With PBEsol, we obtain for tetragonal Pb2HfTiO6 in P4/mmm, no. 123 (remark: doubtful) an electron band mass of 0.75 m0. With PBE, we obtain for TaNbP2 in Imm2 (+2.4% biaxial strain in the (010) plane) a wavenumber of the lowest-lying optical phonon at the Brillouin zone centre (negative if imaginary) of 149.7 1/cm. Calculations on cubic rubidium lead iodide with SCAN yield a harmonic mean of the directional hole effective masses of 0.139 m0. Calculations on trigonal TiNbAlC in P-3m1, no. 164 with LDA yield a V/N of 13.7 A^3/atom. Calculations on monoclinic cadmium metastannate in C2/m, no. 12 with LDA (remark: doubtful: it includes the strain energy of another functional's geometry) yield a ΔEf of -1.61 eV/atom. Calculations on rhombohedral In2Ga3SbAs4 in R3m, no. 160 with SevenNet-l3i5+D3(BJ) (machine-learned potential) yield a C44 of 19.26 GPa, a Poisson's ratio from the Hill-averaged bulk and shear moduli of 0.327, a Vickers hardness (empirical model) of 3.303 GPa, a longitudinal acoustic velocity (polycrystalline average) of 3.960 km/s, an aggregate shear-wave velocity VS of 2.009 km/s and a Debye temperature derived from elastic moduli of 225.3 K. Calculations on Mg4Sn3SiN8 in P3m1 with PET-OMat-S (machine-learned potential) yield a ΔEf of -0.45 eV/atom. With PBEsol, we obtain for tetragonal YSi2NbO8 in I-4, no. 82 (+1.5% biaxial strain in the (100) plane) a calculated band gap Eg of 2.70 eV. With PBEsol, we obtain for rhombohedral CdInAlO4 in R3m, no. 160 a harmonic mean of the directional hole effective masses of 2.610 m0, a shear modulus (VRH average) of 38.63 GPa, an E_VRH of 107.3 GPa, a C11 of 216.3 GPa and a C12 of 119.9 GPa. Calculations on monoclinic ordered Ge1.5Si1.5N4 in Pm, no. 6 (-1.2% biaxial strain in the (100) plane) with PBE yield a mean biaxial stress (tension positive) of -4.846 GPa. Calculations on tetragonal tantalum pentoxide in I4/mmm, no. 139 with MACE-MPA-0 (machine-learned potential) yield a V/N of 19.0 A^3/atom. When Ta2O5 (Pmmm) is measured, the volume is 12.73 Å³/atom (diffraction). With rev-vdW-DF2, we obtain for h-boron nitride in P63/mmc, no. 194 (+2.4% biaxial strain in the (0001) plane, other dimensions held) (remark: doubtful) a harmonic mean of the directional hole effective masses of 0.964 m0.